1. tetragonal Hg2SiTe4 (I-42m): HSE calculated E_g 1.5 eV
2. monoclinic AgBiSnTe3 (P2_1/m): r2SCAN+rVV10 Ag-site V_zz -2.60 ×10²¹ V/m², quadrupole asymmetry parameter for silver 0.35, Bi-site V_zz 3.75 ×10²¹ V/m², quadrupole asymmetry parameter for bismuth 0.35, Bi quadrupolar coupling constant C_Q (absolute value) 38.3 MHz, highest nuclear quadrupole resonance frequency of bismuth 6.32 MHz
3. tetragonal Ta3Zn4 (I4/mmm): r²SCAN volume per atom 16 A^3/atom
4. monoclinic C10H8CoN2S2 (C2/c): r2SCAN+rVV10 effective mass of holes in the b direction 5.4 mₑ, valence-band hole effective mass at an angle of 16° to a 14 mₑ
5. triclinic C7H17EuO11 (P-1): r2SCAN+rVV10 shear modulus 14.6 GPa, modulus of elasticity 37.9 GPa, Poisson's ratio ν 0.30, crystallographic density D_x 2.31 g/cc, bulk modulus of elasticity 29.1 GPa, universal elastic anisotropy index 1.1
6. tetragonal ZrMnAu4 (P4/mmm): r²SCAN L* (CIELAB colour) 74, CIELAB a* (+ red, − green) 0.00, color parameter b* 0.00, CIELAB chroma 1
7. NbNi4Ir (F-43m): r²SCAN Ni–Ni nearest-neighbor distance 2.32 Å, nearest-neighbour Nb–Ni distance 2.74 Å, nearest-neighbour Ni–Ir distance 2.74 Å
8. tetragonal LaRuGe (P4/nmm): r²SCAN 4s orbital population per Ge atom (occupied states) 1.3, normalized first moment of the occupied Ge 4s projected density of states about E_F -9.00 eV, 4p orbital population per Ge atom (occupied states) 2.8, normalized first moment of the occupied Ge 4p projected density of states about E_F -3.00 eV
9. trigonal BaLaIO6 (P312): r2SCAN shifted to the HSE06 gap static refractive index n(0) 1.79, high-frequency dielectric constant 3.21, n(589 nm) 1.82, zero-frequency electronic birefringence Δn(0) 0.077, birefringence (λ = 589 nm) 0.082, Abbe number V_d 40
10. Zr6PTe2 (P-62m): r²SCAN unscreened Drude plasma frequency ħω_p 1.97 eV, lowest bare plasma energy over all polarisations 1.72 eV, ħω of the lowest plasmon 18.09 eV, −ε_1/ε_2 at 633 nm 0.02, α_s (opaque sample) 43 %, daylight transmittance of a 10 nm film 19 %
11. hexagonal Ce2Ni12P7 (P-6): r²SCAN Fermi-level density of states 0.66 per eV per atom
12. monoclinic C7H5AgN2 (P2_1/c): r2SCAN+rVV10 Ag-site V_zz -26.6 ×10²¹ V/m², quadrupole asymmetry parameter for silver 0.06
13. potassium chlorate(V) phase II (R3m): r2SCAN shifted to the HSE06 gap n_o(589 nm) 1.68, refractive index n_c at 589 nm 1.50; vs experiment: KClO3 (monoclinic, P21/m): refractive index = 1.409 (at 589 nm, lower of two listed indices)
14. rhombohedral LaPdAgZn (R3m): r²SCAN (remark: metallic, and in good metals electrons carry most of the heat) K/μ 2.93, longitudinal wave speed c_L 3.73 km s⁻¹, transverse sound velocity 1.81 km s⁻¹, mean sound speed 2.03 km s⁻¹, Debye temperature (Θ_D) 217 K, minimum phonon thermal conductivity 0.53 W m⁻¹ K⁻¹
15. monoclinic AgHI (C2/m): r2SCAN+rVV10 effective mass of holes in the b direction 1.6 mₑ, hole effective mass along the a axis 1.6 mₑ
16. triclinic CsV2Br8 (P-1): r2SCAN+U+rVV10 Fermi-level density of states 0.40 per eV per atom
17. orthorhombic NaCaMnO4 (Cmcm): r2SCAN+U effective mass of electrons 4.60 mₑ
18. tetragonal Sc3RhGa12 (P4/mmm): r²SCAN ε_1 at 633 nm -6.8, ε″(633 nm) 34
19. monoclinic CsPb(CO3)2 (C2/c): r²SCAN ε_2^inter(3 eV) 1.3, ε_2^inter(5 eV) 0.29
20. monoclinic Fe2Co (C2/m): r²SCAN Fermi-level density of states 0.35 per eV per atom
21. Ba2CaCrO6 (Fm-3m): r²SCAN r2SCAN band gap without spin-orbit coupling 0.72 eV
22. monoclinic Sn5S6 (C2/m): r2SCAN+rVV10 C11 64.9 GPa, C12 32.8 GPa, C13 27.6 GPa, C22 77.0 GPa, C23 37.0 GPa, C33 61.1 GPa
23. AgAl5Se8 (P-42m): r2SCAN+rVV10 E_hull 14 meV per atom, cohesion energy 4.01 eV per atom, crystallographic density D_x 4.24 g/cc
24. hexagonal lithium iodate (LiIO3) (P6_3): HSE calculated smallest direct gap 5.33 eV, calculated energy gap including spin-orbit interaction 5.19 eV, calculated smallest same-k valence-to-conduction gap with SOC 5.21 eV; vs experiment: band gap = 4.0 eV (room-temperature experimental gap)
25. cubic Gd4MgIr (F-43m): r²SCAN d ln μ/d ln V of the magnetic moment μ 0.09, bulk modulus of elasticity 55.5 GPa
26. orthorhombic Ga3Al11 (Immm): r²SCAN Al–Al nearest-neighbor distance 2.63 Å, nearest-neighbour Ga–Al distance 2.73 Å
27. tetragonal La3Ag (P4/mmm): r²SCAN calculated E_g 0.0 eV
28. stillwellite-type strontium borophosphate: r²SCAN in-plane (ab) hole effective mass 8.5 mₑ, c-axis hole mass m_h,c 0.62 mₑ
29. VCo2Pt6 (C2/m): r²SCAN magnetization 0.31 T, DOS spin polarization at E_F -44 %
30. MnCo2Pt9 (P4/mmm): r²SCAN Co quadrupolar coupling constant C_Q (absolute value) 2.85 MHz, highest nuclear quadrupole resonance frequency of cobalt 0.611 MHz
31. monoclinic Cs3RbF (P2_1/c): r2SCAN+rVV10 volume per atom 82 A^3/atom
32. monoclinic Ba3LaV3O12 (Cm): r²SCAN m_e*[010] 2.4 mₑ, electron effective mass perpendicular to the bc plane 14 mₑ